Simulation summary

In$_{3}$GaP$_{4}$ (P-43m, cubic) was studied in PBEsol (remark: without LO-TO splitting), where its highest phonon wavenumber at q = 0 (without LO–TO splitting) equals 327 cm-1.

W$_{2}$Mo (P-3m1, trigonal) (-0.75% (0001) biaxial strain) was studied in PET-MAD-S 1.6 (machine-learned potential) (remark: without LO-TO splitting), where its highest phonon wavenumber at q = 0 (without LO–TO splitting) equals 207 cm-1.

Within PBEsol, delta-AuSn (remark: without LO-TO splitting) is found to have a highest phonon wavenumber at q = 0 (without LO–TO splitting) of 163 cm-1.

B2 YRh was studied in optB86b-vdW (remark: without LO-TO splitting), where its highest phonon wavenumber at q = 0 (without LO–TO splitting) equals 147 cm-1.

Within PET-MAD-S 1.6 (machine-learned potential), InGaN$_{2}$ (Pmc2$_{1}$, orthorhombic) (uniaxially strained by -1.5% along [010]) (remark: without LO-TO splitting) is found to have a highest phonon wavenumber at q = 0 (without LO–TO splitting) of 664 cm-1.

B$_{2}$AsSb (P-4m2, tetragonal) (+2% (001) biaxial strain) was studied in LDA (remark: without LO-TO splitting), where its highest phonon wavenumber at q = 0 (without LO–TO splitting) equals 660 cm-1.

YPbPSe (P4/mmm) was studied in PBE (remark: without LO-TO splitting), where its highest phonon wavenumber at q = 0 (without LO–TO splitting) equals 177 cm-1.

A free-standing 2D crystal of NiFePBr (in-plane uniaxial ε = +1.6%, ⊥ shortest lattice translation) was studied in PET-OMat-S (machine-learned potential) (remark: without LO-TO splitting), where its highest phonon wavenumber at q = 0 (without LO–TO splitting) equals 381 cm-1.

Within PET-OMat-S (machine-learned potential), Ag$_{3}$Ni$_{3}$In$_{2}$Sb$_{2}$ (Pmm2, orthorhombic) (remark: without LO-TO splitting) is found to have a highest phonon wavenumber at q = 0 (without LO–TO splitting) of 213 cm-1.

Within PBE, Cd$_{4}$Zn$_{2}$S$_{5}$Te (P3m1, trigonal) (remark: without LO-TO splitting) is found to have a highest phonon wavenumber at q = 0 (without LO–TO splitting) of 310 cm-1.

Within optB88-vdW, 2H-WS$_{2}$ (remark: without LO-TO splitting) is found to have a highest phonon wavenumber at q = 0 (without LO–TO splitting) of 423 cm-1. As measured, it has a highest zone-centre phonon of 438.3 cm⁻¹ (powder, 300 K, infrared reflectance).

SnGeSi$_{10}$ (Cm, monoclinic) was studied in SevenNet-0 (machine-learned potential) (remark: without LO-TO splitting), where its highest phonon wavenumber at q = 0 (without LO–TO splitting) equals 412 cm-1.

Ba$_{2}$GeTe$_{3}$ (P-3m1, trigonal) was studied in SevenNet-0 (machine-learned potential) (remark: without LO-TO splitting), where its highest phonon wavenumber at q = 0 (without LO–TO splitting) equals 143 cm-1.

Cu$_{2}$AuSb (F-43m, cubic) was studied in MACE-MPA-0 (machine-learned potential) (remark: without LO-TO splitting), where its highest phonon wavenumber at q = 0 (without LO–TO splitting) equals 110 cm-1.

W$_{2}$MoReS$_{8}$ (Pmm2, orthorhombic) was studied in PBE+D3(BJ) (remark: without LO-TO splitting), where its highest phonon wavenumber at q = 0 (without LO–TO splitting) equals 432 cm-1.

SnZnSSe (R3m, rhombohedral) was studied in LDA (remark: without LO-TO splitting), where its highest phonon wavenumber at q = 0 (without LO–TO splitting) equals 330 cm-1.

Within MACE-MPA-0 (machine-learned potential), ScGaO3 (C2/c) (remark: without LO-TO splitting) is found to have a highest phonon wavenumber at q = 0 (without LO–TO splitting) of 742 cm-1.

4H-Ge (strained +1.8% in shear between [1-100] and [11-20]) was studied in PBE (remark: without LO-TO splitting), where its highest phonon wavenumber at q = 0 (without LO–TO splitting) equals 277 cm-1. Measurements on unstrained Ge (Fd-3m) find a highest zone-centre phonon of 301 cm⁻¹ (Raman spectroscopy).

Within PBEsol, Li3Ag (Fm-3m) (+2.4% biaxial strain in the (001) plane, other dimensions held) (remark: without LO-TO splitting) is found to have a highest phonon wavenumber at q = 0 (without LO–TO splitting) of 352 cm-1.

HfSSe (P3m1, trigonal) was studied in PBE+D3(BJ) (remark: without LO-TO splitting), where its highest phonon wavenumber at q = 0 (without LO–TO splitting) equals 304 cm-1.

Within PET-OMat-S (machine-learned potential), ZrSiC$_{2}$ (P3m1, trigonal) (remark: without LO-TO splitting) is found to have a highest phonon wavenumber at q = 0 (without LO–TO splitting) of 796 cm-1.

Within PBEsol, NiCuAl$_{2}$ (P4/mmm, tetragonal) (-0.5% (100) biaxial strain) (remark: without LO-TO splitting) is found to have a highest phonon wavenumber at q = 0 (without LO–TO splitting) of 361 cm-1.

Within PBE, TiReSi (P-62m, hexagonal) (remark: without LO-TO splitting) is found to have a highest phonon wavenumber at q = 0 (without LO–TO splitting) of 470 cm-1.

Within PBE, Al$_{2}$PSb (R3m, rhombohedral) (+2% biaxial strain in (0001), no Poisson relaxation) (remark: without LO-TO splitting) is found to have a highest phonon wavenumber at q = 0 (without LO–TO splitting) of 396 cm-1.

Within PBE+D3(BJ), LiInO$_{2}$ (R-3m, rhombohedral) (remark: without LO-TO splitting) is found to have a highest phonon wavenumber at q = 0 (without LO–TO splitting) of 478 cm-1.

Within vdW-DF2, ε-TiH$_{2}$ (-0.8% (001) biaxial strain) (remark: without LO-TO splitting) is found to have a highest phonon wavenumber at q = 0 (without LO–TO splitting) of 1308 cm-1.

Within MACE-MPA-0 (machine-learned potential), CdCuSSe (Pmm2) (remark: without LO-TO splitting) is found to have a highest phonon wavenumber at q = 0 (without LO–TO splitting) of 258 cm-1.

Ta$_{3}$SiGe$_{4}$ (P-43m, cubic) was studied in PET-MAD-S 1.6 (machine-learned potential) (remark: without LO-TO splitting), where its highest phonon wavenumber at q = 0 (without LO–TO splitting) equals 302 cm-1.

Within vdW-DF-cx, YPb$_{3}$ (Pm-3m, cubic) (remark: without LO-TO splitting) is found to have a highest phonon wavenumber at q = 0 (without LO–TO splitting) of 125 cm-1.

Within r²SCAN, Al$_{4}$PAs$_{3}$ (P-43m, cubic) (remark: without LO-TO splitting) is found to have a highest phonon wavenumber at q = 0 (without LO–TO splitting) of 401 cm-1.

Within PBEsol, ZrVC$_{2}$ (P4/mmm, tetragonal) (remark: without LO-TO splitting) is found to have a highest phonon wavenumber at q = 0 (without LO–TO splitting) of 735 cm-1.

B1 KBr was studied in PET-OMat-S+D3(BJ) (machine-learned potential) (remark: without LO-TO splitting), where its highest phonon wavenumber at q = 0 (without LO–TO splitting) equals 116 cm-1. Measurements on KBr (Fm-3m) find a highest zone-centre phonon of 115 cm⁻¹ (film, far-infrared transmission).